Calculations on Y8Ni intermetallic (P-62m, no. 189) with DFT-LDA yield a calculated VBM–CBM gap of 0.00 eV.
Calculations on CrMn3Ni2 intermetallic (Amm2, no. 38) with WC yield a calculated VBM–CBM gap of 0.00 eV.
With r2SCAN meta-GGA, we obtain for IrO2 (Pa-3) (+3% biaxial strain in the (001) plane, other dimensions held) a mean nearest-neighbour distance of 2.035 angstrom, a min. Ir–1NN distance of 2.035 angstrom and a maximum distance from Ir to its first-shell neighbors of 2.053 angstrom.
Calculations on orthorhombic silicon disulfide with r2SCAN+D4 yield a calculated minimum vertical band gap of 3.735 eV.
With PBE0, we obtain for lanthanum scandium aluminum oxide (LaScAl2O6) (P-3m1, no. 164) (+1% [11-20] uniaxial strain) a calculated minimum vertical band gap of 6.089 eV and a median optical excitation energy of 11.86 eV.
With DFT (PBEsol), we obtain for CoNi3Cu2 (P3m1) a lattice parameter along the a axis of 2.466 angstrom, a lattice parameter c of 12.15 angstrom, a mass per unit volume of 9.397 g/cc, a mean nearest-neighbour distance of 2.449 angstrom, a min. Co–1NN distance of 2.432 angstrom and a maximum distance from Co to its first-shell neighbors of 2.466 angstrom.
With PBEsol+DMFT, we obtain for titanium tungsten aluminum carbide (TiW2AlC2) (P6_3/mmc, no. 194) (under biaxial strain of -1.5% in the (0001) plane) a largest paramagnetic-state d-shell local moment at long times of 0.030 μ_B, a highest instantaneous on-site magnetic moment of the d electrons of 1.511 μ_B and a quasiparticle mass renormalization of 1.011.
Calculations on Mg4RhPd2Ag (R-3m) (+3% biaxial strain in the (0001) plane) with vdW-DF-C09 yield a density of electronic states g(E) within roughly 0.2 eV on either side of the Fermi level of 0.420 states/eV per atom.
When CF4 (C2/c) at ambient pressure is measured, the volume is 13.32 Å³/atom (diffraction). Calculations on carbon tetrafluoride phase II (at 2 GPa) with r2SCAN+D3(BJ) yield a cell volume per atom of 10.6 A^3/atom.
Calculations on purple plague (AuAl2) (+2% [110] uniaxial strain) with DFT-LDA yield a density of electronic states g(E) within roughly 0.2 eV on either side of the Fermi level of 0.300 states/eV per atom, a mean Fermi velocity ⟨v_F⟩ of 10.80 10⁵ m/s, an E_strained − E_unstrained of 2.187 meV/atom and a uniaxial stress σ (positive in tension) of 2.338 GPa.
With DFT (PBEsol), we obtain for NaCuMnSe2 (Cm) (+0.8% biaxial strain in the (001) plane) a largest local spin magnetic moment μ_spin of 3.833 μ_B, an E_strained − E_unstrained of 0.730 meV/atom and a direction-averaged in-plane stress σ_ip (positive for tension) of 0.777 GPa.
Calculations on CrV2CN2 (Fmmm) (+1% biaxial strain in the (001) plane, other dimensions held) with DFT (PBEsol) yield a density of electronic states g(E) within roughly 0.4 eV on either side of the Fermi level of 0.742 states/eV per atom, a largest local spin magnetic moment μ_spin of 1.283 μ_B, an E_strained − E_unstrained of 4.131 meV/atom and a direction-averaged in-plane stress σ_ip (positive for tension) of 7.773 GPa.
With SevenNet-l3i5 (machine-learned potential), we obtain for lanthanum lutetium nitride (LaLu5N6) (C2/m, no. 12) a formation energy from the elements of -1.77 eV/atom.
Calculations on barium cobalt copper nitride (Ba2CoCuN2) (Pmmm, no. 47) with PBEsol+DMFT yield a largest paramagnetic-state d-shell local moment at long times of 1.678 μ_B and a highest instantaneous on-site magnetic moment of the d electrons of 1.970 μ_B.
Calculations on AuBiOS (Cmme) with DFT (PBEsol) yield a density of electronic states g(E) within roughly 0.2 eV on either side of the Fermi level of 0.044 states/eV per atom.
When ZrGeO4 (I41/a) is measured, the volume is 10.41 Å³/atom (diffraction). Calculations on ZrGeO4 (C2/m) with SevenNet-0+D3(BJ) (machine-learned potential) yield a cell volume per atom of 13.3 A^3/atom.
With DFT (PBEsol), we obtain for lithium nitrate (R-3c, no. 167) (+0.5% [1-100] uniaxial strain) a m_e* of 3.77 m_0.
With HSE06 hybrid DFT, we obtain for Mg6SnSiNF (F-43m) a cell volume per atom of 16.4 A^3/atom.
Calculations on Ag3PTe2S2 (Pc, no. 7) with DFT (PBEsol) yield a lattice parameter along the a axis of 6.667 angstrom, a lattice parameter b of 7.070 angstrom, a lattice parameter c of 10.69 angstrom, a mass per unit volume of 5.569 g/cc, a mean nearest-neighbour distance of 2.328 angstrom and an interaxial angle β in the conventional cell of 127.1 deg.
Calculations on Ru2CoAl4 (R-3m) with MACE-MPA-0 (machine-learned potential) yield a cell volume per atom of 14.4 A^3/atom.
In the lab, unstrained Rh (Fm-3m) shows a band gap of 0 eV (a metal, no gap). Calculations on face-centered cubic rhodium (+2% equibiaxial strain in (110), other strain components zero) with TPSS yield a calculated VBM–CBM gap of 0.00 eV.
Calculations on Co6Ru intermetallic (C2/m, no. 12) with r2SCAN meta-GGA yield a cell volume per atom of 11.4 A^3/atom.
Experiment gives RbF (Fm-3m) a volume of 22.43 Å³/atom (diffraction). With DFT-LDA, we obtain for rubidium fluoride (R3m, no. 160) a cell volume per atom of 20.2 A^3/atom.
With MACE-MPA-0 (machine-learned potential), we obtain for SnCuCs2TeSe3 (Cm, no. 8) a G_H of 7.09 GPa, a VRH Young's modulus of 18.59 GPa, a Poisson's ratio from the Hill-averaged bulk and shear moduli of 0.312, a v_L (polycrystal) of 2.347 km/s, a speed of sound (shear waves, polycrystal) of 1.228 km/s and a Debye temperature Θ_D from the average sound velocity of 124.0 K.
Calculations on L12 Ir3Ti (Pm-3m, no. 221) (at 6 GPa) with HISS yield a calculated VBM–CBM gap of 0.00 eV.
Calculations on Xe (P63/mmc) with PET-OMAD-S+D3(BJ) (machine-learned potential) yield a cell volume per atom of 55.1 A^3/atom.
When unstrained BiO2 (C2/c) is measured, the optical gap is 2.0 eV (at an unstated temperature). Calculations on bismuth dioxide (C2/c, no. 15) (under biaxial strain of +3% in the (001) plane) with r2SCAN meta-GGA yield a calculated VBM–CBM gap of 1.34 eV.
As measured, ZnSiO3 (C2/c) has a volume of 11.05 Å³/atom (diffraction). Calculations on zinc metasilicate (R3c, no. 161) with BLYP+D3(BJ) yield a cell volume per atom of 8.6 A^3/atom.
With r2SCAN meta-GGA, we obtain for Wadsley–Roth WNb12O33 (under biaxial strain of -1% in the (100) plane) an E_strained − E_unstrained of 2.113 meV/atom and a direction-averaged in-plane stress σ_ip (positive for tension) of -2.247 GPa.
Calculations on NbFe2Pd8 intermetallic (C2/m, no. 12) with HSE06 hybrid DFT yield a calculated VBM–CBM gap of 0.00 eV.
With DD-RSH-CAM, we obtain for Al2MgGeO6 (R-3, no. 148) a strong-absorption onset (α = 10 μm⁻¹) of 9.070 eV, a reflectance at 589 nm of 5.449 %, a n(589 nm) of 1.609, an absorption index k at 589 nm of 0.000, a n(193 nm) of 1.705 and an absorption index k at 193 nm of 0.000.
Calculations on Co7Al intermetallic (Fm-3m, no. 225) (under biaxial strain of +0.75% in the (001) plane) with PET-OMat-S (machine-learned potential) yield a cell volume per atom of 11.1 A^3/atom.